Simulation summary

When TiNbO₄ [Cmmm, No. 65] is calculated with PBEsol, the cell volume per atom is 11.0 A^3/atom.
We ran PBE on Ni₃Au₃Sn₂ [Pm, No. 6] (under biaxial strain of +0.5% in the (001) plane) (remark: doubtful: the average over energy may be far from the value at the Fermi level itself, and can even change the other way) and found that its electronic DOS in a window of about ±0.2 eV centered on the Fermi energy is 0.583 states/eV per atom.
When ordered In₀.₇₅Ga₀.₂₅P [Pmm2, No. 25] is calculated with MACE-MPA-0 (machine-learned potential), the shear modulus (VRH average) is 31.22 GPa, the VRH Young's modulus is 81.59 GPa, the νH is 0.306, the calculated Vickers hardness (empirical relation) is 4.715 GPa, the polycrystalline longitudinal sound velocity is 5.028 km s⁻¹ and the transverse sound velocity vt of the polycrystalline aggregate is 2.656 km s⁻¹.
When beta-quartz SiO₂ (under biaxial strain of -3% in the (0001) plane) is calculated with PBE0@PBE, the calculated minimum direct band gap is 8.250 eV. Experiment gives unstrained SiO2 (P42/mnm) an optical gap of 8.75 eV (single crystal, 290 K, optical absorption threshold).
When zinc-blende InP [F-43m, No. 216] (+1.5% uniaxial deformation along [110], cell otherwise fixed) is calculated with LDA, the calculated bandgap energy is 0.48 eV. Experimentally, unstrained InP (cubic (-43m), F-43m) has a band gap of 1.35 eV.
When Nb2AsP [Imm2] (-2.25% biaxial strain in the (001) plane) is calculated with PBEsol, the calculated bandgap energy is 0.00 eV.
When ordered Ta₀.₂Nb₀.₈N [P-6m2, No. 187] is calculated with r2SCAN (remark: doubtful), the electronic DOS in a window of about ±0.2 eV centered on the Fermi energy is 0.064 states/eV per atom.
When anatase-type ZrO₂ is calculated with HSE06@PBE, the calculated bandgap energy is 5.91 eV. Experimentally, ZrO2 (phase not stated) has a band gap of 5.8 eV.
When a 2D sheet of MnFeTe₂ (in-plane uniaxial ε = -1%, ⊥ shortest lattice translation) is calculated with SevenNet-0 (machine-learned potential), the strain energy per atom is 0.446 meV/atom and the 2D uniaxial stress σ (positive in tension) is -0.395 N/m.
We ran r2SCAN on hexagonal ReB₂ (-2% uniaxial strain parallel to [1-100]) and found that its electronic DOS in a window of about ±0.2 eV centered on the Fermi energy is 0.201 states/eV per atom, its strain energy per atom is 7.784 meV/atom and its stress along the uniaxial loading direction (positive for tension) is -13.58 GPa.
We ran PBE on Ti₃Co₃Ge₂Si [P-62m, No. 189] (under biaxial strain of -0.5% in the (0001) plane) and found that its calculated bandgap energy is 0.00 eV.
We ran PBE on In2Ga3As5 [Imm2] (-1.6% biaxial strain in the (001) plane) and found that its calculated bandgap energy is 0.00 eV. When Ga0.6In0.4As (alloy, F-43m) is measured, the band gap is 0.9 eV (polycrystal, direct, n-type, extrapolated to 0 K, optical absorption).